First-principles data

When a (010)-oriented surface of SnGeO$_4$ [Cmmm] (slab thickness = 10.0 Å) is calculated with DFT (PBE), the EA is 6.35 eV.

When the (0001) surface of ZnAg3 [P63/mmc] (6.9 Å film) is calculated with DFT (LDA), the E$_{vac}$ − E$_F$ is 4.82 eV.

When a lead-for-titanium substitution in TiFeO$_3$ [R3c] (1 out of 8) is calculated with DFT (PBE), the cell parameter a is 5.160 Å, the c is 14.22 Å, the average distance from the dopant site to its 6 nearest neighbors is 2.418 Å and the relative change in mean atomic volume is 4.745 %.

We ran DFT (PBEsol) on a (100)-oriented surface of PtPdGeSi [Pmn2$_1$] (slab thickness = 7.1 Å) and found that its mean NN distance is 2.405 Å, its distance between the top and bottom atomic planes of the slab is 5.489 Å and its shortest interatomic distance d$_{min}$ is 2.337 Å.

When the (110) surface of KIn3 [Fm-3m] (10.7 Å film) is calculated with DFT (PBEsol) (remark: doubtful), the density of states N(E) averaged over approximately E$_F$ ± 0.2 eV is 0.482 states/eV per atom.

When a (11$\bar{2}$0)-oriented surface of InAlAsSb [R3m] (slab thickness = 4.3 Å) is calculated with DFT (PBEsol), the mean NN distance is 2.529 Å, the distance between the top and bottom atomic planes of the slab is 3.151 Å and the shortest interatomic distance d$_{min}$ is 2.411 Å.

We ran DFT (PBE) on a neutral vacant yttrium site (site 2 of 2) in Y$_2$Sc$_2$InN$_5$ [Cm] (30-atom supercell) and found that its computed largest spacing between adjacent energy levels near the Fermi level is 1.508 eV and its computed electronic gap between occupied and empty levels is 0.000 eV.

We ran r2SCAN+rVV10 on WMoTe4 [Cm] and found that its computed E$_g$ (direct) is 1.139 eV.

We ran PBE+D3(BJ) on a sheet of Ga4Te2SeS [Cm] (1 layer) and found that its energy of cleavage is 0.30 J m⁻².

When a (11$\bar{2}$0)-oriented surface of PbSnSSe [R3m] (slab thickness = 10.5 Å) is calculated with DFT (PBEsol), the computed E$_g$ (direct) is 0.693 eV.

When a slab model of the (001) surface of LiTiO$_2$ (ca. 8 Å thick) is calculated with DFT (r2SCAN), the E$_{vac}$ − E$_F$ is 2.21 eV.

When B11 TiCu is calculated with DFT (r2SCAN), the formation energy from the elements is -0.15 eV/atom. As measured, TiCu (P4/nmm) has a formation enthalpy of -22.2 kJ/mol (powder, calorimetry).